orthorhombic AlCr3B4 [Pmmm], uniaxial [010] strain of -1.5%
functional: DFT-PBEsol
lattice constant a: 2.912 Å
lattice constant b: 2.875 Å
lattice constant c: 8.068 Å
density: 5.562 g/cm³
mean distance to the nearest neighbour: 1.943 Å
shortest distance from B to its first shell of neighbours: 1.718 Å
experiment: AlCr3B4 (Pmmm): a = 2.96, b = 2.98, c = 8.01 Å (diffraction, on the paper's own axes)

trigonal Mo3NbS7Se [P3m1], at a pressure of 2 GPa
functional: PBE+D3(BJ)
lattice constant a: 3.182 Å
lattice constant c: 23.58 Å
density: 5.492 g/cm³
mean distance to the nearest neighbour: 2.418 Å
shortest distance from Se to its first shell of neighbours: 2.518 Å
longest distance from Se to its first shell of neighbours: 2.518 Å

orthorhombic PtIrTaW [Pmm2], at a pressure of 8 GPa
functional: DFT-r2SCAN
lattice constant a: 2.768 Å
lattice constant b: 4.512 Å
lattice constant c: 4.866 Å
density: 20.55 g/cm³
mean distance to the nearest neighbour: 2.741 Å
shortest distance from Ta to its first shell of neighbours: 2.744 Å

monoclinic FeMoTi2 [P2/m], uniaxial [001] strain of +2%
functional: DFT-PBE
lattice constant a: 2.747 Å
lattice constant b: 4.114 Å
lattice constant c: 5.244 Å
density: 7.003 g/cm³
mean distance to the nearest neighbour: 2.570 Å
shortest distance from Mo to its first shell of neighbours: 2.609 Å

Ta2CN [P3m1], -3% biaxial strain in the (0001) plane
functional: DFT-r2SCAN
lattice constant a: 3.154 Å
lattice constant c: 6.040 Å
density: 12.38 g/cm³
mean distance to the nearest neighbour: 2.031 Å
shortest distance from C to its first shell of neighbours: 2.040 Å
longest distance from C to its first shell of neighbours: 2.056 Å

tetragonal Ni3Zr2Ba2O8 [I4/mmm]
functional: DFT-PBEsol
lattice constant a: 3.819 Å
lattice constant c: 27.90 Å
density: 6.214 g/cm³
mean distance to the nearest neighbour: 2.088 Å

rhombohedral VAuO2 [R-3m], uniaxial [0001] strain of +2.25%
functional: PBE+D3(BJ)
lattice constant a: 2.810 Å
density: 8.549 g/cm³
mean distance to the nearest neighbour: 2.150 Å
shortest distance from O to its first shell of neighbours: 1.930 Å
longest distance from O to its first shell of neighbours: 1.930 Å
mean transverse strain: -0.080 %

orthorhombic FeCo [Cmmm]
functional: DFT-PBEsol
lattice constant a: 2.779 Å
lattice constant b: 3.975 Å
lattice constant c: 3.939 Å
density: 8.761 g/cm³
mean distance to the nearest neighbour: 2.410 Å
shortest distance from Co to another atom: 2.410 Å
experiment: FeCo (wairauite, Pm-3m): density = 8.2 g/cm³

tetragonal TiSi3C4 [P-4m2], uniaxial [001] strain of +2.4%
functional: DFT-PBEsol
lattice constant a: 3.106 Å
lattice constant c: 9.194 Å
density: 3.374 g/cm³
mean distance to the nearest neighbour: 1.913 Å
shortest distance from Ti to its first shell of neighbours: 2.022 Å
longest distance from Ti to its first shell of neighbours: 2.022 Å

monoclinic Sb4OSe4Te [Cm], -1% (100) biaxial strain
functional: PBE+D3(BJ)
lattice constant a: 19.89 Å
lattice constant b: 3.928 Å
lattice constant c: 6.739 Å
density: 6.023 g/cm³
mean distance to the nearest neighbour: 2.635 Å
shortest distance from Te to its first shell of neighbours: 2.932 Å

tetragonal MoWO6 [I4/mmm], at a pressure of 5 GPa
functional: DFT-PBEsol
lattice constant a: 5.334 Å
lattice constant c: 15.10 Å
density: 5.809 g/cm³
mean distance to the nearest neighbour: 1.871 Å
shortest distance from O to its first shell of neighbours: 1.861 Å
longest distance from O to its first shell of neighbours: 1.918 Å

rhombohedral Zn3Mg5O8 [R3m], -1.5% (0001) biaxial strain
functional: DFT-PBEsol
lattice constant a: 2.952 Å
lattice constant c: 59.03 Å
density: 4.984 g/cm³
mean distance to the nearest neighbour: 2.095 Å
shortest distance from Mg to its first shell of neighbours: 2.081 Å
longest distance from Mg to its first shell of neighbours: 2.097 Å

tetragonal AlTlAs2 [P4/mmm], at a pressure of 1.5 GPa
functional: DFT-PBEsol
lattice constant a: 3.489 Å
lattice constant c: 6.807 Å
density: 7.639 g/cm³
mean distance to the nearest neighbour: 2.771 Å
shortest distance from Al to its first shell of neighbours: 2.771 Å
longest distance from Al to its first shell of neighbours: 2.771 Å

WMo [R-3m]
functional: DFT-PBEsol
lattice constant a: 2.972 Å
lattice constant c: 12.49 Å
density: 14.59 g/cm³
mean distance to the nearest neighbour: 2.697 Å
shortest distance from W to its first shell of neighbours: 2.697 Å
longest distance from W to its first shell of neighbours: 2.972 Å

monoclinic VTi3B4 [Pm], +2% (001) biaxial strain
functional: DFT-PBE
lattice constant a: 4.600 Å
lattice constant b: 3.084 Å
lattice constant c: 5.957 Å
density: 4.673 g/cm³
mean distance to the nearest neighbour: 2.076 Å
shortest distance from V to its first shell of neighbours: 2.290 Å

orthorhombic NiPdPtFe [Pmmm], -4.5% (010) biaxial strain
functional: DFT-PBEsol
lattice constant a: 3.457 Å
lattice constant b: 3.983 Å
lattice constant c: 3.635 Å
density: 13.80 g/cm³
mean distance to the nearest neighbour: 2.508 Å
shortest distance from Pt to its first shell of neighbours: 2.508 Å

trigonal Sn6Cu5Co [P-3m1], uniaxial [1-100] strain of -2%
functional: DFT-PBE
lattice constant a: 4.084 Å
lattice constant c: 15.38 Å
density: 8.020 g/cm³
mean distance to the nearest neighbour: 2.613 Å
shortest distance from Co to its first shell of neighbours: 2.525 Å
longest distance from Co to its first shell of neighbours: 2.643 Å

CuPt-ordered AlGaAs2 [R3m]
functional: DFT-PBE
lattice constant a: 4.068 Å
lattice constant c: 19.92 Å
density: 4.303 g/cm³
mean distance to the nearest neighbour: 2.487 Å

monoclinic Pt4GeSi3 [Pm]
functional: DFT-PBE
lattice constant a: 5.709 Å
lattice constant b: 3.648 Å
lattice constant c: 6.052 Å
density: 12.35 g/cm³
mean distance to the nearest neighbour: 2.446 Å
β of the conventional cell: 90.16 °

monoclinic NiHfGeSi [Pm], +2.4% (001) biaxial strain
functional: DFT-PBE
lattice constant a: 6.275 Å
lattice constant b: 3.141 Å
lattice constant c: 6.580 Å
density: 8.652 g/cm³
mean distance to the nearest neighbour: 2.477 Å
shortest distance from Si to its first shell of neighbours: 2.334 Å

orthorhombic Ga6SbBi5 [Pmm2]
functional: DFT-r2SCAN
lattice constant a: 4.467 Å
lattice constant b: 13.46 Å
lattice constant c: 6.288 Å
density: 6.964 g/cm³
mean distance to the nearest neighbour: 2.721 Å
shortest distance from Bi to its first shell of neighbours: 2.742 Å

monoclinic Sn2Cu3Ag3 [Pm], +1% (001) biaxial strain
functional: DFT-PBE
lattice constant a: 4.991 Å
lattice constant b: 4.564 Å
lattice constant c: 6.044 Å
density: 9.067 g/cm³
mean distance to the nearest neighbour: 2.739 Å
shortest distance from Cu to its first shell of neighbours: 2.632 Å

Li2MnF4 [Cmmm]
functional: DFT-PBEsol
lattice constant a: 5.738 Å
lattice constant b: 8.600 Å
lattice constant c: 3.173 Å
density: 3.071 g/cm³
mean distance to the nearest neighbour: 1.892 Å
shortest distance from Li to its first shell of neighbours: 1.839 Å

WVO4 [P2/m]
functional: DFT-PBE
lattice constant a: 4.758 Å
lattice constant b: 2.856 Å
lattice constant c: 4.769 Å
density: 7.659 g/cm³
mean distance to the nearest neighbour: 1.967 Å
β of the conventional cell: 91.86 °